Calculated properties

When V_{N} (q = 0) (site 6 of 6) in Sc8InGaAl2N12 in No. 2 (24 atoms per supercell, pure elements as reference) is calculated with r²SCAN, the formation energy is 4.73 eV.
When a free-standing 2D crystal of ordered NbTe1.5S0.5 is calculated with r2SCAN+rVV10 (remark: doubtful: it includes the strain energy of another functional's geometry), the formation enthalpy is -0.62 eV/atom.
When the (11-20) facet of rubidium palladium carbide Rb2PdC2 in No. 164 (t_film = 5.3 Å) is calculated with GGA-PBEsol, the ionisation energy is 1.61 eV.
When the (010) surface of TaWSi4 in Cmmm (4.0 Å film) is calculated with optB86b-vdW, the calculated VBM–CBM gap is 0.00 eV.
When a (11-20)-oriented InGaNAs surface in No. 156 (t_film = 7.6 Å) is calculated with r²SCAN, the ionisation energy is 5.32 eV.
When a sheet of As2SSe2 in Cm (2 layers) is calculated with PBE+D3(BJ), the average nearest-neighbor distance ⟨dNN⟩ is 2.451 angstrom, the thickness t measured between outermost atomic centres is 12.46 angstrom and the mean interlayer d-spacing is 6.606 angstrom.
When V_{Al} (q = 0) in RhAl3 intermetallic in No. 221 (32-atom simulation cell, Rh-rich chemical potentials) is calculated with PET-OMat-S (machine-learned potential), the formation energy is -0.26 eV.
We ran PBE+D3(BJ) on a free-standing 2D crystal of ordered Ge0.5Si0.5P in No. 8 (1L nanosheet) and found that its ionisation energy is 5.68 eV.
We ran r2SCAN+D3(BJ) on V_{S} (q = 0) (site 3 of 4) in Zr3PtS4Te4 in No. 6 (periodic cell with 24 atoms) and found that its DOS within ~0.4 eV of EF is 0.288 states/eV per atom.
As measured, undoped LiGaS2 (orthorhombic Pna21) has a band gap of 4.15 eV (single crystal, optical absorption). When As_{S} in lithium gallium sulfide LiGaS2 in No. 122 (1/16 substitution) is calculated with PBE+D3(BJ), the calculated largest energy gap near the Fermi level is 1.665 eV and the calculated electronic gap between occupied and empty levels is 0.636 eV.
When the (0001) facet of NbW4 intermetallic in No. 166 (t_film = 13.9 Å) is calculated with GGA-PBE, the WF is 4.17 eV.
When Cl substituting for O in In2CO in P3m1 (1 in 9) is calculated with r²SCAN, the ΔE_sub is 2.19 eV.
We ran GGA-PBEsol on Li3AgCl3Br in No. 107 and found that its harmonic average of the effective mass of holes over crystal directions is 1.323 m0.
We ran GGA-PBE on a (010)-oriented K2PbSiTe4 surface in No. 12 (t_film = 6.3 Å) and found that its surface energy σ is 0.11 J/m2.
When Ti_{Ta} in ordered Ta0.5Nb0.5Co2 in No. 216 (1/4 substitution) is calculated with GGA-PBEsol, the DOS within ~0.4 eV of EF is 1.449 states/eV per atom and the spin polarization near the Fermi level is -6.17 %.
In the lab, ZnS (zincblende, F-43m) shows an electron affinity of 3.9 eV. We ran HSE06@PBE on a (11-20)-oriented wurtzite ZnS surface in No. 186 (t_film = 5.8 Å) and found that its electron affinity χ is 3.22 eV.